Computed values

orthorhombic CuNiRhZr in #47 | OFR2 | calculated band gap: 0.00 eV
rhombohedral Cd2S2Se3Zn3 in #160, biaxially strained by +1% in the (11-20) plane | PET-OMAD-S (machine-learned potential) (remark: without LO-TO splitting) | highest zone-center phonon: 315 cm-1
Pb3GeO8 in R-3 | MACE-MPA-0 (machine-learned potential) | formation energy: -1.09 eV/atom
hexagonal Se2TlY in #194, biaxially strained by -1% in the (0001) plane | HSE06 | calculated band gap: 1.80 eV
Rb5CuO2Te in P4/mmm | SevenNet-l3i5 (machine-learned potential) | elastic constant C44: 5.47 GPa | Poisson's ratio (Hill average): 0.316 | longitudinal speed of sound in a polycrystal: 2.848 km/s | transverse speed of sound in a polycrystal: 1.476 km/s | elastic Debye temperature: 152.3 K
tetragonal Ag2BO4Sc in #82 | r2SCAN | lattice constant a: 4.834 Å | lattice constant c: 8.287 Å | density: 5.755 g/cm³ | mean distance to the nearest neighbour: 1.768 Å
monoclinic Pb6Se5Te in #12 | BLYP | volume: 33.1 Å³/atom
Mg2PbGeSb4 in I-4 | MACE-MPA-0 (machine-learned potential) | lowest optical phonon at the zone centre (negative if imaginary): 33.40 cm⁻¹
orthorhombic AlGa2Mn3 in #65, [010]–[001] shear strain: +3% | r2SCAN | mean distance to the nearest neighbour: 2.618 Å | shortest distance from Ga to its first shell of neighbours: 2.612 Å | longest distance from Ga to its first shell of neighbours: 2.717 Å
tetragonal IrMo2Si3 in #123, biaxially strained by +2% in the (110) plane | HSE03 | calculated band gap: 0.00 eV
Rb2AuCl in R-3m | r2SCAN+D4 | calculated band gap: 3.01 eV
tetragonal BaH6Mg2 in #123 | vdW-DF-C09 | lowest optical phonon at the zone centre (negative if imaginary): 152.5 cm⁻¹
hexagonal platinum monoboride (PtB) in #194 | PBEsol+SOC | formation energy: 0.05 eV/atom
rhombohedral Pb3SSnTe3 in #160, uniaxial [0001] strain of +2% | PET-OMAD-S (machine-learned potential) | lowest optical phonon at the zone centre (negative if imaginary): 35.83 cm⁻¹
tetragonal lithium tetraiodoaluminate (LiAlI4) in #82 | PET-OMAD-S+D3(BJ) (machine-learned potential) | bulk modulus: 12 GPa
cubic lutetium dihydride | r2SCAN | resistivity at 300 K: 14.1 μΩ cm [lab value: resistivity = 9.3 μΩ cm (cubic fluorite, 295 K, four-probe resistivity)]
fcc gold, biaxially strained by -3% in the (111) plane | r2SCAN | density of states within about 0.2 eV of the Fermi level: 0.266 states/eV per atom | mean Fermi velocity: 14.43 10⁵ m/s | Drude plasma energy (mean over directions): 9.240 eV | Drude plasma energy (in the basal plane): 9.345 eV | Drude plasma energy (along c): 9.027 eV | resistivity times mean free path, ρλ (mean over directions): 8.418 10⁻¹⁶ Ω m² [lab value: unstrained Au (Fm-3m): plasma energy = 8.6 eV (Drude model), plasma energy = 8.45 eV (Drude fit to optical data), plasma energy = 8.9 eV (Drude fit with constant interband permittivity)]
monoclinic Au2Cs3KP2 in #6 | HSE06 | calculated smallest direct gap: 1.398 eV | hole mass (harmonic mean over directions): 1.207 m_e
ZnPbP2 in P-4m2 | LC-ωPBE (remark: doubtful) | calculated band gap: 4.40 eV
MgLaSn in P63/mmc | r2SCAN+SOC | volume: 27.9 Å³/atom
cubic CrO4Sn in #198 | r2SCAN | hole mass (harmonic mean over directions): 2.602 m_e
BeCdO2 in I-42d, +1% uniaxial strain along [100] | HSE06 | calculated smallest direct gap: 2.979 eV
rhombohedral CuYZn4 in #160 | WC | volume: 15.9 Å³/atom
rhombohedral GaIn3N5Sc in #160 | PET-MAD-S 1.6+D3(BJ) (machine-learned potential) | formation energy: -0.57 eV/atom